DFT results

Compound & Symmetry & Case & Functional & Remark & Result & observed \\
\hline
Ca2N2Br & C2/c & +0.5% biaxial strain in the (010) plane & LDA & doubtful: the average over energy may be far from the value at the Fermi level itself, and can even change the other way & density of states within about 0.2 eV of the Fermi energy 0.421 states/eV per atom & - \\
Na3Mn2BiO6 & C2 & +1.5% biaxial strain in the (001) plane & mBJ & - & calculated Eg 2.3 eV & - \\
RbMnS2 & I-4m2 & on the lattice of RbMnSe2 & GGA-PBEsol & - & magnetization M 1.0 μB per atom & - \\
TiRu3 & Pm-3m & - & PBEsol+SOC & doubtful & Voigt–Reuss–Hill shear modulus 116.4 GPa; Poisson's ratio (Voigt–Reuss–Hill average) 0.314; speed of sound (longitudinal, polycrystalline) 6.371 km/s; polycrystalline transverse sound velocity 3.317 km/s; Debye characteristic temperature from elastic data 460.9 K & - \\
lutetium trichloride (LuCl3) & Pmmn & - & vdW-DF & - & V/N 28 Å³/atom & - \\
CdSnF6 & R-3 & - & PET-MAD-S 1.6 (machine-learned potential) & - & V/N 15 Å³/atom & volume 15.06 Å³/atom (diffraction) \\
ordered Mg0.5Zn0.25Hg0.25Te & Amm2 & - & PET-MAD-S 1.6 (machine-learned potential) & - & E_form -0.7 eV/atom & - \\
Ag2HgSiS3Se & Cm & - & GGA-PBEsol & - & incompressibility 58 GPa & - \\
Ba2CoPO6 & Fm-3m & spins ferromagnetic & LDA & - & magnetization M 0.4 μB per atom & - \\
In3Al2AsSb4 & Imm2 & on the lattice of In3Ga2AsSb4 & r2SCAN+D3(BJ) & - & calculated min. direct gap 0.648 eV & - \\
HfPd2Co & P4/mmm & - & MS2 & - & magnetization M 0.2 μB per atom & - \\
double perovskite NaLa2TaO6 & - & - & TASK & - & calculated Eg 5.3 eV & - \\
HfFe2Al & Fm-3m & -2% uniaxial strain along [110] & PBEsol+DMFT & - & maximum dynamically screened moment of a d shell in the paramagnetic state 0.453 μ_B; largest instantaneous d-electron local moment 1.711 μ_B; quasiparticle mass renormalization 1.558 & - \\
Y2Co5P2 & P4/mmm & - & MGGAC & - & magnetization M 0.1 μB per atom & - \\
RbBiS2 & R3m & - & PET-OMat-S (machine-learned potential) & - & Voigt–Reuss–Hill shear modulus 19.46 GPa; E_Hill 49.50 GPa; stiffness matrix element C11 63.79 GPa; stiffness matrix element C12 23.10 GPa; stiffness matrix element C13 21.06 GPa; stiffness matrix element C33 66.96 GPa & - \\
TiTa4Fe5 & P4/mmm & - & GGA-PBEsol & - & polycrystalline transverse sound velocity 2.445 km/s; Debye characteristic temperature from elastic data 342.8 K & - \\
LaFe12 & I4/mmm & - & GGA-PBEsol & - & V/N 12 Å³/atom & - \\
TiRuRhB & F-43m & - & WC & - & density of states within about 0.2 eV of the Fermi energy 0.127 states/eV per atom & - \\
NpGa3 & P4/mmm & - & r²SCAN & not the ground state & density of states within about 0.4 eV of the Fermi energy 0.908 states/eV per atom; max. atomic spin moment ms 3.561 μ_B & NpGa3 (Pm-3m): ordered moment 1.5 μB (for Np, Mössbauer spectroscopy) \\
ordered Hg0.25Cd0.75S & R3m & - & GAM & - & E_form -0.4 eV/atom & - \\
FeIn2 & Fddd & on the lattice of OsIn2 & GGA-PBEsol & - & calculated Eg 0.0 eV & - \\
In4NAs2Sb & R3m & -2% uniaxial strain along [0001] & PET-OMat-S (machine-learned potential) & - & V/N 27 Å³/atom & - \\
MgK2SnS4 & P-42m & on the lattice of MgAg2SnS4 & r²SCAN & doubtful & directionally averaged hole effective mass (harmonic mean) 2.080 m₀ & - \\
Ga5AgSeS7 & R3m & - & PET-OMat-S (machine-learned potential) & without LO-TO splitting & highest phonon wavenumber at q = 0 (without LO–TO splitting) 389 1/cm & - \\